| compound | space group | case | theory | result | measured |
|---|---|---|---|---|---|
| tetragonal FeSbO4 | I41md, No. 109 | - | PBE0 | site magnetic moment (max.) 4.04 μB; saturation magnetization 0.00 T; lowest energy among non-FM spin configurations, referenced to FM -94 meV per magnetic atom | - |
| vacancy-ordered double perovskite Rb2PdBr6 | Fm-3m | - | r2SCAN+rVV10 | density 4.57 g cm⁻³; E_compound − E_competing phases -81 meV atom⁻¹ | - |
| monoclinic RbBi2F7 | Cm, No. 8 | - | r2SCAN+rVV10 | density 6.06 g cm⁻³; crystal binding energy relative to isolated atoms 3.94 eV atom⁻¹ | - |
| CoPdCl4 | P2/m | - | r2SCAN+rVV10 | density 3.90 g cm⁻³; E_compound − E_competing phases 86 meV atom⁻¹; crystal binding energy relative to isolated atoms 3.25 eV atom⁻¹ | - |
| tetragonal ErRh2Si | I41/amd, No. 141 | NM calculation | PBE | ΔE_f -1.03 eV atom⁻¹ | - |
| tetragonal Sr3Fe2O4Cl2 | I4/mmm, No. 139 | - | r²SCAN | site magnetic moment (max.) 3.34 μB; saturation magnetization 0.00 T; lowest energy among non-FM spin configurations, referenced to FM -184 meV per magnetic atom | ordered moment 2.82 μB (for Fe) |
| rhombohedral CsBiCl6 | R-3, No. 148 | - | r2SCAN+rVV10 | magnetic moment 0.00 μB/atom | - |
| Ba2NiWO6 | Fm-3m | - | r²SCAN | magnetic moment 0.00 μB/atom | - |
| ZrMnAs2 | I-42d | - | r²SCAN | magnetic moment 0.00 μB/atom | - |
| orthorhombic KBaRu4Ge4 | F222, No. 22 | - | r²SCAN | atomic volume 21.4 Å³ per atom | - |
| monoclinic AgP2 | P21/c, No. 14 | - | r2SCAN+rVV10 | shear modulus G 30 GPa; Young modulus 79 GPa | - |
| hexagonal SrCuSi | P63/mmc, No. 194 | - | r²SCAN | atomic volume 22.6 Å³ per atom | - |
| orthorhombic BeB2O4 | Ibam, No. 72 | - | r2SCAN+rVV10 | atomic volume 9.7 Å³ per atom | - |
| tetragonal Li2BaAs2 | I4/mmm, No. 139 | - | PBE | calculated energy band gap 0.00 eV | - |
| U2Se4S | P42/nmc | - | r²SCAN | ΔE_f -1.39 eV atom⁻¹ | - |
| orthorhombic LiNiWCl6 | P2221, No. 17 | - | r2SCAN+U+rVV10 | site magnetic moment (max.) 1.93 μB; saturation magnetization 0.29 T | - |
| rhombohedral TiMn4BeGa2 | R3m, No. 160 | - | r²SCAN | atomic volume 13.7 Å³ per atom | - |
| triclinic Gd2Hf3O9 | P1, No. 1 | - | PBE | atomic volume 12.8 Å³ per atom | - |
| rhombohedral Sc2CF2 | R-3m, No. 166 | - | HSE06 | calculated smallest direct gap 2.33 eV | - |
| rhombohedral La2FeAlO6 | R-3, No. 148 | - | r2SCAN+U | magnetic moment 0.00 μB/atom | - |
| ellisite (Tl3AsS3) | - | - | an optimally tuned hybrid (PBE-based, with a spin-orbit correction) | calculated energy difference ΔE_g between the smallest direct and fundamental band gaps using the optimally tuned (OT) hybrid 0.02 eV | - |
| rhombohedral TlBrO3 | R3m, No. 160 | - | r2SCANh | calculated energy band gap 4.82 eV | - |
| Mn3RhH | P63/mmc | - | r²SCAN | magnetic moment 0.00 μB/atom | - |
| MnRuO3 | P-1 | - | r2SCAN+rVV10 | magnetic moment 0.00 μB/atom | - |